Calculated properties

V2Cu2C (No. 166) | PBEsol | formation energy per atom -0.2 eV/atom
TiTaAlN (P-6m2) | MS-B86bl | density of states within about 0.2 eV of the Fermi energy 0.399 states/eV per atom
PtPd2Al (No. 69) | PET-MAD-S 1.6 (machine-learned potential) | polycrystalline shear modulus in the Voigt-Reuss-Hill approximation 50.91 GPa | aggregate Young's modulus Y (VRH) 139.1 GPa | ν (Hill average) 0.366 | v_L (polycrystal) 4.424 km s⁻¹ | polycrystalline transverse sound velocity 2.035 km s⁻¹ | Debye temperature from elastic constants 278.7 K
In5AlP6 (No. 146) | PBEsol | bulk modulus K 70 GPa
Mg3Rh2Ni (No. 65) | HSE06 (remark: doubtful: it includes the strain energy of another functional's geometry) | formation energy per atom -0.5 eV/atom
SnGe3Si6 (No. 160), +2.4% biaxial strain in the (0001) plane | PBEsol | total energy per atom referenced to zero strain 13.26 meV atom⁻¹ | mean in-plane stress (negative in compression) 3.824 GPa
Au4SnSb (No. 12) | PBEsol | a 8.841 Å | unit-cell parameter b 4.899 Å | c 6.576 Å | volumetric mass density 13.83 g/cm³ | average distance from each atom to its closest neighbor 2.838 Å | angle β between the conventional lattice vectors a and c 119.9 °
Be2Zn2STe3 (No. 115) | MACE-MPA-0 (machine-learned potential) | bulk modulus K 57 GPa
4H-ZnS | LDA | V/N 18 A^3/atom [experimental value: volume = 19.81 Å³/atom (4-layer polytype, diffraction)]
KSe (P63/mmc), on the lattice of KTe | r2SCAN | calculated minimum direct energy gap 1.253 eV
Li4OBr2 (I4/mmm) | r2SCAN-L | calculated minimum direct energy gap 5.360 eV
Pt3Se4Te2 (P3m1), at 0.5 GPa | r2SCAN+D3(BJ) | V/N 22 A^3/atom
K4InI3Br2 (No. 12) | SCAN (remark: doubtful: it includes the strain energy of another functional's geometry) | formation energy per atom -1.7 eV/atom
La2Ni3Ge (No. 187) | PBEsol | elastic constant C33 116.6 GPa | elastic constant C44 30.80 GPa | Drude plasma energy ħω_p averaged over directions 2.983 eV | unscreened plasma energy in the basal plane 3.236 eV | c-axis Drude plasma frequency 2.396 eV | direction-averaged ρλ 18.83 10⁻¹⁶ Ω m²
AlSb, -1.5% biaxial strain in the (110) plane | r2SCAN | V/N 29 A^3/atom [experimental value: unstrained AlSb (F-43m): volume = 28.86 Å³/atom (diffraction)]
In2GaAlP4 (No. 8) | r2SCAN+D4 | min. optical phonon freq. at Γ (imag. as negative) 64.87 cm⁻¹ | average electronic part of the relative permittivity 8.887 | polarization-averaged long-wavelength refractive index 2.981